Simulation summary

DFT-LDA predicts that FeNiB2 (space group Amm2) (+1.2% uniaxial strain along [010]) has a unit cell dimension a of 2.985 Å, a b lattice parameter of 2.840 Å, a length of lattice vector c of 7.164 Å, a crystal density of 7.444 g/cc, a mean nearest-neighbour distance of 1.935 Å and a d_min(B–first shell) of 1.816 Å. rev-vdW-DF2 gives WMoTe4 (space group P-6m2) (+0.5% biaxial strain in the (0001) plane) a volume of 25.6 Å3/atom. Experimentally, BiSCl (Pnma) has a = 7.7, b = 4, c = 9.87 Å (diffraction, on the paper's own axes). Experimentally, unstrained BiSCl (Pnma) has a density of 6.04 g/cm³ (298 K, X-ray). PBE+D3(BJ) predicts that demicheleite-(Cl) (bismuth thiochloride) (uniaxially strained by +3% along [010]) has a unit cell dimension a of 7.752 Å, a b lattice parameter of 4.107 Å, a length of lattice vector c of 9.552 Å, a crystal density of 6.039 g/cc, a mean nearest-neighbour distance of 2.724 Å and a d_min(S–first shell) of 2.625 Å. DFT (PBE) gives TiWO₅ (space group Pmm2) a volume of 13.5 Å3/atom.